ordered In0.25Al0.75P in R3m, No. 160, keeping the InAl3As4 lattice by rSCAN -> directionally averaged hole effective mass (harmonic mean) 0.327 mₑ
YTlTe2 in R-3m, No. 166, keeping the KYTe2 lattice by r2SCAN -> directionally averaged hole effective mass (harmonic mean) 0.206 mₑ
Li2CP2 in I4/mmm, No. 139 by PBEsol (remark: doubtful) -> directionally averaged hole effective mass (harmonic mean) 0.289 mₑ
GaSc2N3 in P-3m1, No. 164 by PBEsol -> directionally averaged hole effective mass (harmonic mean) 0.629 mₑ
Al2GaN3 in I4/mmm, No. 139 by PBE -> directionally averaged hole effective mass (harmonic mean) 0.728 mₑ
TiSi3C4 in P-4m2, +2% biaxial strain in the (001) plane, other dimensions held by LDA -> directionally averaged hole effective mass (harmonic mean) 0.675 mₑ
Ruddlesden-Popper strontium orthotitanate in I4/mmm, No. 139 by PBE -> directionally averaged hole effective mass (harmonic mean) 1.492 mₑ
ordered Cd0.5Zn0.5Se in P-4m2, No. 115 by r²SCAN+SOC -> directionally averaged hole effective mass (harmonic mean) 0.243 mₑ
ordered Ga0.25Al0.75Sb in P-4m2, No. 115 by GLLB-SC -> directionally averaged hole effective mass (harmonic mean) 0.176 mₑ
AlGa2N3 in Imm2, No. 44 by PBEsol -> directionally averaged hole effective mass (harmonic mean) 0.470 mₑ
CsO3Cl in R3m, on the lattice of RbO3Cl by WC -> directionally averaged hole effective mass (harmonic mean) 1.587 mₑ
antifluorite Rb2Se in Fm-3m by PW91 (remark: doubtful) -> directionally averaged hole effective mass (harmonic mean) 3.528 mₑ
zinc-blende BP in F-43m, +0.8% uniaxial strain along [001] by PBEsol -> directionally averaged hole effective mass (harmonic mean) 0.279 mₑ, G_Hill 162.1 GPa, E_Hill 367.0 GPa, strain energy per atom 0.715 meV atom⁻¹, stress along the uniaxial loading direction (positive for tension) 2.529 GPa; vs experiment: unstrained BP (F-43m): shear modulus 136 GPa, Young's modulus 362 GPa (polycrystal, nanoindentation)
YAlO3 in P3m1, No. 156 by LDA (VWN) -> directionally averaged hole effective mass (harmonic mean) 1.301 mₑ
beta-lithium antimonide by revPBE+D3(BJ)+SOC -> directionally averaged hole effective mass (harmonic mean) 0.246 mₑ
ordered Mg0.5Zn0.5Se in P3m1, No. 156, -1% isotropic strain within the (0001) plane by LDA -> directionally averaged hole effective mass (harmonic mean) 0.331 mₑ, strain energy per atom 1.653 meV atom⁻¹, mean in-plane stress (negative in compression) -1.079 GPa